When Ti4BCS2 (space group P-3m1) (spin-orbit: if heavy) is calculated with r²SCAN, the line resistivity at 8 nm linewidth and 300 K (square cross-section, r2SCAN with any spin-orbit coupling correction) is 39.0 μΩ-cm.

We ran r2SCAN+D4 on the (0001) surface of 2H-WS2 (space group P63/mmc) and found that its surface energy per unit area is 0.17 J m-2.

When Cu2 O4 W1 (space group No. 88) is calculated with r²SCAN, the cell volume per atom is 20.8 Å3/atom. As measured, Cu2 O4 W1 (P1) has a volume of 12.58 Å³/atom (diffraction).

We ran PBEsol, with HSE06's band energies on ordered In0.25Al0.75Sb (space group No. 156) (carriers: holes) and found that its ρ_acoustic/ρ_total for holes, to the nearest 5% is 5 % and its density of states effective mass m*d of holes from HSE06 bands is 0.36 m0.

We ran r²SCAN on C4 Ru1 Ta4 (space group No. 87) and found that its E_form is -0.53 eV per atom.

We ran r2SCANh on H1 I2 K1 (space group No. 31) and found that its magnetic moment per atom is 0.00 μB per atom.

When O4 Sn1 Zr1 (space group No. 47) (temperature: 300, grain: 20) is calculated with Boltzmann equation in r2SCAN, the average lattice thermal conductivity at 300 K from the Boltzmann transport equation with r2SCAN is 24.17 W/m·K, the lowest directional κL at 300 K (r2SCAN, phonon BTE) is 20.62 W/m·K, the ratio of κL in the most conductive direction to that in the least conductive at 300 K (Boltzmann transport, r²SCAN) is 1.51, the mean relative spectral width of the phonon modes at 300 K from Boltzmann transport theory at the r²SCAN level is 1.33 %, the off-diagonal share of the lattice thermal conductivity at 300 K from r2SCAN Boltzmann transport is 1.87 % and the direction-averaged κL (r2SCAN, 300 K, 20 nm grains) is 8.4 W/m·K.

We ran G0W0 with spin-orbit coupling on F3 In1 (space group No. 167) and found that its computed Eg is 8.55 eV. In the lab, it shows a band gap of 8.2 eV.

We ran G0W0 from r2SCAN on Cu2 Ge1 Zn1 (space group No. 225) and found that its hot-electron lifetime at 2 eV (G0W0) is 11.9 fs, its G₀W₀ IMFP for 2 eV electrons is 14.8 nm, its G₀W₀ IMFP for 5 eV electrons is 3.8 nm, its G0W0 quasiparticle lifetime of holes 2 eV below the Fermi level is 17.2 fs and its hole λ_inel (2 eV, G₀W₀) is 14.0 nm.

When LiTiO2 (space group Fd-3m) is calculated with r2SCAN, from the optical spectrum, the intraband plasma frequency is 1.31 eV.

We ran r²SCAN on Ba1 Ir2 O6 (space group No. 162) and found that its E_form is -1.41 eV per atom.

When TeSe2O6 (space group Pa-3) is calculated with r2SCAN+rVV10, the cell volume per atom is 16.9 Å3/atom.

We ran r2SCAN+rVV10 on ordered Mg0.5Cd0.5Sb2 (space group No. 5) and found that its E_form is -0.14 eV per atom.

We ran HSE06 on B2 La1 O6 Pr1 (space group No. 11) and found that its cell volume per atom is 12.7 Å3/atom.

We ran r²SCAN on the (151) surface of Sc2NbB5 (space group Cmcm) and found that its surface energy per unit area is 2.63 J m-2.

When Ge2SiN4 (space group P21/m) (temperature: 300) is calculated with HSE06, the lattice contribution to the thermal conductivity at 300 K, maximum over all directions (Boltzmann transport, HSE06) is 133.02 W/m·K, the average isotopically pure lattice thermal conductivity at 300 K (BTE, HSE06) is 92.05 W/m·K, the 4ph share of the total scattering rate of heat-carrying phonons at 300 K (HSE06 phonon BTE) is 3.0 %, the MFP below which phonons contribute 50% of κ_lat at 300 K (HSE06, BTE) is 186.7 nm, the lattice thermal conductivity along the a axis at 300 K from the Boltzmann transport equation with HSE06 is 54.41 W/m·K and the lattice thermal conductivity κb at 300 K from HSE06 BTE calculations is 133.02 W/m·K.

We ran r²SCAN on Be1 Mn3 Re2 (space group No. 63) and found that its shear modulus is 112 GPa and its modulus of elasticity in tension is 279 GPa.

When Cs7 Cu7 O16(001) surface (space group No. 63) is calculated with r2SCAN+U, the surface energy per unit area is 0.15 J m-2.

When P1 Sc1 Se4 (space group No. 4) is calculated with HSE06, the magnetic moment per atom is 0.00 μB per atom.

When Ba1 Ir2 O6 Sn1(0001) surface (space group No. 148) is calculated with r²SCAN, the E_vac − E_VBM is 1.20 eV.

When Ca1 Ir1 Ru1 (space group No. 74) is calculated with r²SCAN, the maximum on-site magnetic moment is 1.05 Bohr magnetons, the volume magnetization μ0M is 0.29 T, the absolute spin polarisation at the Fermi level is 15 % and the lowest energy among non-FM spin configurations, referenced to FM is 8 meV per magnetic atom.

When Ir1 Os1 Si2 Sr1 (space group No. 119) is calculated with r²SCAN, the cell volume per atom is 18.1 Å3/atom.

When Al2 Sb4 Sn1 Zn1 (space group No. 111) is calculated with r²SCAN, the magnetic moment per atom is 0.00 μB per atom.

We ran Boltzmann equation in r2SCAN on As2 Bi1 Cs4 K1 Si1 (space group No. 11) (temperature: 300) and found that its r²SCAN-calculated mean κph at 300 K is 0.24 W/m·K, its lowest directional κL at 300 K (r2SCAN, phonon BTE) is 0.17 W/m·K, its ratio of κL in the most conductive direction to that in the least conductive at 300 K (Boltzmann transport, r²SCAN) is 1.87, its mean relative spectral width of the phonon modes at 300 K from Boltzmann transport theory at the r²SCAN level is 5.35 % and its off-diagonal share of the lattice thermal conductivity at 300 K from r2SCAN Boltzmann transport is 33.35 %.